Calculated properties

- OsScNaH6 (F-43m), on the lattice of NaLaOsH6: DD-RSH-CAM calculated minimum direct band gap 4.058 eV
- fluorite-type magnesium difluoride: PBEsol calculated minimum direct band gap 6.960 eV; vs experiment: MgF2 (P42/mnm): optical gap 11.8 eV (single crystal)
- AuAgBr2Cl2 (P-1), -3% biaxial strain in the (001) plane: HSE03 calculated minimum direct band gap 1.175 eV
- magnesium telluride (R3m): HSE06 calculated minimum direct band gap 3.283 eV; vs experiment: MgTe (F-43m): band gap 3.5 eV (quoted in the Experimental column of Table 1)